First-principles data

GGA-PBEsol run on monoclinic magnesium metavanadate (space group C2/m, no. 12), Zn_V, 1 in 6 finished: theoretical maximum bandgap in the neighbourhood of the Fermi energy = 1.189 eV, theoretical energy separation between the highest filled and lowest empty states = 0.199 eV
GGA-PBEsol run on rhombohedral Na₅H₄F (space group R3̄m, no. 166), neutral Va_H (site 2 of 2), 40-atom cell finished: total spin moment per cell = 1 μB, maximum spin magnetic moment on a single atom = 0.019 μB
r²SCAN run on monoclinic WNb₆CN₆ (space group Cm, no. 8) finished: cell parameter a = 17.97 Å, lattice constant b = 2.947 Å, c lattice constant = 5.861 Å
TASK run on tetragonal ZrBi₂Li₂O₄Se₂ (space group I4/mmm, no. 139) finished: theoretical band-gap energy = 2.75 eV
r2SCAN+D3(BJ) run on monoclinic ZnCd₃Te₄ (space group Pm, no. 6), neutral Va_Cd (site 3 of 3), 32-atom cell, from the pure elements (remark: doubtful: it includes the strain energy of another functional's geometry) finished: E_form = 2.91 eV
r²SCAN run on V3Cr5 (space group Im-3m) finished: mean atomic volume = 11.9 Å³/atom
HSE run on La₂CaP, slab cut parallel to the (112̄0) plane, about 8 Å thick (on the ordered crystal's own axes) (remark: doubtful: this k-mesh is coarse for a metal) finished: electron work function = 2.77 eV
HSE12 run on (101̄1) hexagonal zirconium monoxide surface, 7.8 Å film (remark: doubtful: it includes the strain energy of another functional's geometry) finished: specific surface energy = 1.71 J m-2
r2SCAN0 run on rhombohedral CaSr₂AsPO₈ (space group R3m, no. 160) finished: theoretical band-gap energy = 7.66 eV
GGA-PBEsol run on Ca2Zn4In3Ga (space group P-4m2), neutral Ga-on-In antisite (5-fold site), 30-atom cell, from the pure elements finished: E_form = -0.29 eV
rev-vdW-DF2 run on antimonselite (antimony selenide) finished: cell parameter a = 11.90 Å, lattice constant b = 4.021 Å, c lattice constant = 11.44 Å, density = 5.832 g cm⁻³, mean nearest-neighbour distance = 2.702 Å, average spacing between adjacent layers = 5.949 Å; vs experiment: a = 11.741, b = 3.962, c = 11.585 Å (orthorhombic, 40 K, Pnma setting, powder XRD, on the paper's own axes), density = 5.81 g/cm³ (orthorhombic, 298 K)
r2SCAN+SOC run on hexagonal CuYMg (space group P6̄2m, no. 189), Lu_Y, 11.1% Lu finished: DOS within ~0.4 eV of E_F = 0.794 states/eV per atom